First-principles data

DFT-HSE06 gives Y3GeTe2 (C2/m) a calculated band-gap energy of 0.00 eV.
r²SCAN+U+rVV10 predicts that CaMnBr4 (C2/m) has a calculated band-gap energy of 3.99 eV.
DFT-HSE06 gives Li(N2H4)(BH4) (Cc) a calculated band-gap energy of 7.62 eV.
DFT-r2SCAN gives YRh3Ge2 (Imma) a calculated band-gap energy of 0.00 eV.
DFT-HSE06 predicts that Ca3AsCl3 (Pm-3m) has a calculated band-gap energy of 2.73 eV.
DFT-HSE06 gives C18H20O4 (P-1) a calculated band-gap energy of 4.82 eV.
DFT-HSE06 gives iron(III) tantalate (Pnc2) a calculated band-gap energy of 3.74 eV.
DFT-HSE06 gives KTl2F7 (Cmmm) a calculated band-gap energy of 3.95 eV.
DFT-HSE06 predicts that Tl3TcF7 (Cm) has a calculated band-gap energy of 3.85 eV.
DFT-HSE06 gives VTe4 (P4/nbm) a calculated band-gap energy of 0.00 eV.
DFT-r2SCAN predicts that InRuF6 (R-3) has a calculated band-gap energy of 0.85 eV.
DFT-HSE06 predicts that FeZrI6 (P-31m) has a calculated band-gap energy of 2.56 eV.
DFT-HSE06 gives RuW2Te4 (P1) a calculated band-gap energy of 0.55 eV.
DFT-HSE06 gives CaRhP (P21/c) a calculated band-gap energy of 0.00 eV.
DFT-r2SCAN gives Sc3HfCo8 (R3m) a calculated band-gap energy of 0.00 eV.
As measured, TaSeS (1T, P-3m1) has a band gap of 0 eV (a metal, no gap). DFT-HSE06 gives TaSeS (R3m) a calculated band-gap energy of 0.00 eV.
DFT-r2SCAN gives Y4NiPd3 (Pm) a calculated band-gap energy of 0.00 eV.
DFT-r2SCAN predicts that Ba3Zn2Sn4 (C2/m) has a calculated band-gap energy of 0.00 eV.
In the lab, Sr2NiTeO6 (C2/m) shows a band gap of 3.71 eV (powder, 298 K, diffuse reflectance). DFT-HSE06 gives Sr2NiTeO6 (P21/c) a calculated band-gap energy of 3.83 eV.
r²SCAN+U gives Cs4PuBr6 (Cmce) a calculated band-gap energy of 0.58 eV.
DFT-r2SCAN predicts that NbRu2Zn (Fm-3m) has a calculated band-gap energy of 0.00 eV.
DFT-r2SCAN gives RbNiNpS4 (P21/m) a calculated band-gap energy of 0.13 eV.
r²SCAN+rVV10 gives Sr2CaLaS4 (P2/m) a calculated band-gap energy of 0.00 eV.
DFT-r2SCAN predicts that W2Rh4Pt3 (C2/m) has a calculated band-gap energy of 0.00 eV.